Computed values

Q: What does rev-vdW-DF2 give for rhombohedral In2S3 in R3m?
A: The computed Eg is 0.97 eV.
In the lab, In2S3 (beta, tetragonal, I41/amd) shows a band gap of 2.0 eV (single crystal, optical absorption).

Task: estimate the r2SCAN+rVV10 result for orthorhombic Na2AuBi in Cmcm.
Answer: computed Eg 0.53 eV

Task: estimate the r2SCAN+rVV10 result for monoclinic CuGa2Te3I in Cm.
Answer: computed Eg 0.71 eV

Task: estimate the r2SCAN+rVV10 result for rhombohedral AgNO3 in R3m.
Answer: computed Eg 1.97 eV